Computed values

hybrid DFT (HSE06) predicts that a 2D slab of In<sub>2</sub>TeSe (-1% uniaxial strain in its plane, at right angles to a shortest lattice vector) has a calculated VBM–CBM gap of 1.87 eV.

r2SCAN+D3(BJ)-ATM predicts that a 2D slab of gallium selenide (-3% uniaxial strain in its plane, at right angles to a shortest lattice vector) (remark: without LO-TO splitting) has a top zone-centre optical mode of 315 1/cm.

DFT (PBE) gives a sheet of CdSb2SnS6 an E<sub>vac</sub> − E<sub>VBM</sub> of 5.63 eV.

PW91 gives rock-salt TiN [Fm-3m] an electronic density of states near the Fermi level (within about 0.2 eV) of 0.429 states/eV per atom and an average v<sub>F</sub> of 6.946 10⁵ m/s.

DFT (PBE) predicts that potassium cadmium fluoride [Pm-3m, cubic] (on the lattice of KZnF3) has an electron effective mass m* of 0.44 m₀.

DFT (LDA) predicts that CdSnO2 [P4mm] (remark: doubtful: it includes the strain energy of another functional's geometry) has a heat of formation of -1.18 eV atom⁻¹.

DFT (PBE) gives Nb2AsP [Imm2] (-0.75% uniaxial strain along [001]) (remark: doubtful) an electronic density of states near the Fermi level (within about 0.2 eV) of 0.188 states/eV per atom.

GFN1-xTB (tight binding) gives InGa3Al2P6 [P-4m2] an average volume per atom of 22.6 Å³ per atom.

DFT (PBEsol) predicts that KLaO<sub>2</sub> [R-3m, rhombohedral] has an electron effective mass m* of 0.79 m₀.

TPSS predicts that barium indium tantalate [P4/mmm, tetragonal] (remark: doubtful) has an orientationally averaged effective hole mass (harmonic average) of 0.633 m₀.

DFT (r2SCAN) gives niobium arsenide [I4<sub>1</sub>md, tetragonal] a bulk modulus B<sub>0</sub> of 171 GPa. As measured, it has a bulk modulus of 180 GPa (tetragonal, high-pressure XRD).

MACE-MPA-0 (machine-learned potential) predicts that hafnium silicate [P6<sub>3</sub>mc, hexagonal] has an average volume per atom of 23.4 Å³ per atom. Experiment gives HfSiO4 (I41/amd) a volume of 10.73 Å³/atom (diffraction).

optB86b-vdW predicts that PbHg3SeTe3 [P4/mmm] (at 4.5 GPa) (remark: doubtful) has an electronic density of states near the Fermi level (within about 0.2 eV) of 0.408 states/eV per atom.

DFT (PBEsol) predicts that wurtzite indium antimonide has an average volume per atom of 34.6 Å³ per atom. In the lab, InSb (F-43m) shows a volume of 33.98 Å³/atom (diffraction).

DFT (PBEsol) gives FePtPdNi [Pmmm, orthorhombic] (-4.5% biaxial strain in the (010) plane) an a of 3.457 Å, a unit-cell parameter b of 3.983 Å, a c lattice constant of 3.635 Å, a volumetric mass density of 13.80 g/cc, a mean nearest-neighbour distance of 2.508 Å and a distance from platinum to the closest atom in its first coordination shell of 2.508 Å.

PBE+D3(BJ) predicts that PrBiTe2Cl2 [P4mm] (-0.5% uniaxial strain along [110]) has a largest local magnetic moment (spin contribution) of 1.938 μB.

SevenNet-l3i5 (machine-learned potential) predicts that ScInSi<sub>2</sub>O<sub>7</sub> [C2, monoclinic] (-1% biaxial strain in the (010) plane) has an average volume per atom of 12.0 Å³ per atom.

rev-vdW-DF2 predicts that a 2D slab of BaSiCS has an electronic density of states near the Fermi level (within about 0.2 eV) of 0.250 states/eV per atom.

DFT (PBEsol) predicts that lanthanum hexaboride [Pm-3m, cubic] has an average volume per atom of 10.1 Å³ per atom. In experiments on it, the volume is 10.26 Å³/atom (diffraction).

DFT (PBE) gives PtCoOSe [R3m, rhombohedral] (+1.5% uniaxial strain along [11-20]) an average volume per atom of 14.3 Å³ per atom.

SevenNet-0+D3(BJ) (machine-learned potential) gives CaSrZr2O6 [Cmmm] a Hill shear modulus of 86.83 GPa, a VRH Young's modulus of 218.8 GPa, a ν<sub>VRH</sub> of 0.260, a longitudinal sound speed in the polycrystalline material of 7.393 km/s, an isotropic aggregate V<sub>S</sub> of 4.212 km/s and a Debye temperature derived from elastic moduli of 581.4 K.

PET-MAD-S 1.6 (machine-learned potential) gives TiB [Pnma] (-2% biaxial strain in the (001) plane) an energy difference ΔE with respect to the unstrained lattice of 11.48 meV/atom and an avg. in-plane stress (+ = tension) of -8.943 GPa.

DFT (PBE) predicts that RuCoNiSi<sub>6</sub> [P3m1, trigonal] (+2% uniaxial strain along [11-20]) has an average transverse strain of -0.641 %.

DFT (PBE) predicts that Ba<sub>2</sub>Hf<sub>2</sub>P<sub>3</sub>Br<sub>3</sub> [P-6m2, hexagonal] has an average volume per atom of 28.9 Å³ per atom.